Task: estimate the HSE06+D3 result for a two-dimensional crystal of ordered MoS1.5Te0.5 (#12) (1 ML).
Answer: cleavage energy E_cl 0.3 J/m2

Task: estimate the HSE06 hybrid DFT result for the (001) surface of MgNb2S4 (Pnnm) (8.4 Å film).
Answer: theoretical direct band gap 0.559 eV

Task: estimate the r2SCAN meta-GGA result for the point defect Bi_Pd in PdNiGe (#129) (on 1 of 8 sublattice sites).
Answer: density of states within about 0.4 eV of the Fermi energy 0.391 states/eV per atom

Q: What does MACE-MPA-0+D3(BJ) (machine-learned potential) give for the (100) surface plane of ordered GaP0.4As0.4Sb0.2 (#5) (4.5 Å slab)?
A: The surface formation energy is 1.1 J/m2.

Q: What does HSE06 hybrid DFT give for the (11-20) surface of Zr2N2S (P-3m1) (3.6 Å film)?
A: The surface formation energy is 1.5 J/m2.

Q: What does r2SCAN meta-GGA give for the point defect Mg_Pd[0] in MgPd2Au5 (#55) (32-atom supercell, referenced to the pure elements)?
A: The formation energy E_f is -0.7 eV.

Task: estimate the SCAN+rVV10 result for P substituting for C (next to 3 V and 3 Zr) in Zr3VIn2C2 (P3m1) (1 in 8) (remark: doubtful: the cells may be in different spin or electronic states, so their differences needn't come from the stated change).
Answer: density of states within about 0.4 eV of the Fermi energy 0.407 states/eV per atom and total magnetization of the cell 2.279 μ_B

Task: estimate the GGA-PBEsol result for MgHg2SSe2 (#36).
Answer: harmonic mean of the directional hole effective masses 0.139 mₑ, VRH shear modulus G 14.59 GPa, Hill-averaged Young's modulus 40.03 GPa, ν (Hill average) 0.372 and polycrystalline P-wave velocity 3.346 km/s

Q: What does r2SCAN0 give for Ca2VO3 (Immm)?
A: The theoretical maximum gap around the Fermi energy is 4.848 eV, the theoretical E_LUMO − E_HOMO is 4.848 eV and the highest spin moment of any atom is 2.447 μ_B.

Task: estimate the HSE06 hybrid DFT result for the (10-10) surface of CaAu2In (P63/mmc) (8.1 Å film).
Answer: theoretical band gap 0.0 eV

Q: What does HSE06 hybrid DFT give for the (11-20) surface plane of KLi2LuSb2 (#164) (6.9 Å slab)?
A: The mean NN distance is 2.882 Å, the slab thickness between the outermost nuclei is 5.433 Å and the minimum interatomic distance is 2.661 Å.

Q: What does SG4 give for the point defect Y_Pt in Ti3Pt (#223) (25% Y substitution) (remark: doubtful: the average over energy may be far from the value at the Fermi level itself, and can even change the other way)?
A: The density of states within about 0.4 eV of the Fermi energy is 1.305 states/eV per atom.

Q: What does AM05 give for Zr4RuOs3Fe4Sn4 (#215) (remark: doubtful: it includes the strain energy of another functional's geometry)?
A: The formation energy from the elements is -0.3 eV atom⁻¹.

Task: estimate the HSE06 hybrid DFT result for K4Au4SeS7 (Imm2).
Answer: average distance between S and its 2 nearest neighbours 2.356 Å

Task: estimate the HSE06 hybrid DFT result for the (11-20) surface of Al4PAsSb2 (P3m1) (8.3 Å film).
Answer: mean NN distance 2.472 Å, slab thickness between the outermost nuclei 7.169 Å and minimum interatomic distance 2.289 Å

Task: estimate the GGA-PBEsol result for the point defect Zn_Pd (site 1 of 3) in Sr2Pd4CuGa3 (#115) (6.25% Zn substitution).
Answer: density of states within about 0.4 eV of the Fermi energy 0.478 states/eV per atom

Q: What does WC give for Nb5Ru3 (#123) (remark: doubtful: it includes the strain energy of another functional's geometry)?
A: The formation energy from the elements is -0.2 eV atom⁻¹.

Q: What does r2SCAN+rVV10 give for TiCoNi6 (#123)?
A: The density of states within about 0.4 eV of the Fermi energy is 0.819 states/eV per atom, the spin polarisation in the vicinity of the Fermi level is -67.66 % and the highest spin moment of any atom is 2.170 μ_B.

Task: estimate the r2SCAN+rVV10+SOC result for the (10-10) surface of Zr3RuRh2 (P-3m1) (11.9 Å film).
Answer: density of states within about 0.2 eV of the Fermi energy 0.745 states/eV per atom

Q: What does HSE06 hybrid DFT give for the point defect V_Ta[0] in FrRb2TaTe4 (#121) (32-atom supercell, referenced to the pure elements) (remark: doubtful: it includes the strain energy of another functional's geometry)?
A: The formation energy E_f is 4.6 eV.

Task: estimate the rVV10 result for the point defect V_Se[0] (site 3 of 4) in TiMo3Se8 (#25) (48 atoms per supercell).
Answer: density of states within about 0.4 eV of the Fermi energy 0.432 states/eV per atom

Q: What does MS-PBEl give for the (001) surface plane of ZrFe4Si2 (#136) (9.2 Å slab) (remark: doubtful: it includes the strain energy of another functional's geometry)?
A: The surface formation energy is 2.3 J/m2.

Q: What does r2SCAN meta-GGA give for the point defect Cu_i[0] in ordered Cd0.25Zn0.75Te (#160) (32 atoms per supercell)?
A: The largest host-atom relaxation distance is 0.244 Å.

Task: estimate the r2SCAN meta-GGA result for NdAgSn (#186).
Answer: density of states within about 0.2 eV of the Fermi energy 1.905 states/eV per atom, spin polarisation in the vicinity of the Fermi level 76.65 % and highest spin moment of any atom 3.036 μ_B

Q: What does GGA-PBEsol give for a neutral Ga-on-Mo antisite in Hf2MoGa5 (I4/mmm) (32-atom cell, from the pure elements)?
A: The formation energy E_f is -1.1 eV.

Task: estimate the PET-OMat-S (machine-learned potential) result for Sn2Si5C (#6).
Answer: average volume per atom 21 Å³ per atom

Task: estimate the HISS result for the (100) surface plane of ZrTiSn (#139) (5.9 Å slab) (remark: doubtful: it includes the strain energy of another functional's geometry).
Answer: surface formation energy 1.9 J/m2

Q: What does HSEsol give for tantalum pentoxide (#59)?
A: The theoretical maximum gap around the Fermi energy is 3.730 eV and the theoretical E_LUMO − E_HOMO is 3.730 eV.
Measurements on Ta2O5 (Amm2) find a band gap of 4.0 eV (powder, diffuse reflectance).

Task: estimate the GGA-PBEsol result for the point defect Mg_Be in BeCdSe2 (#31) (on 1 of 8 sublattice sites).
Answer: energy of substitution -0.8 eV

Q: What does GGA-PBEsol give for the (110) surface plane of UCo (#199) (8.8 Å slab)?
A: The highest spin moment of any atom is 0.910 μ_B.

Task: estimate the DFT-LDA result for W substituting for Ti in ZrTi4 (C2/m) (1 in 24).
Answer: density of states within about 0.4 eV of the Fermi energy 1.608 states/eV per atom

Q: What does MS0 give for the (11-20) surface plane of BaInTeO6 (#149) (10.9 Å slab) (remark: doubtful: it includes the strain energy of another functional's geometry)?
A: The surface formation energy is 1.0 J/m2.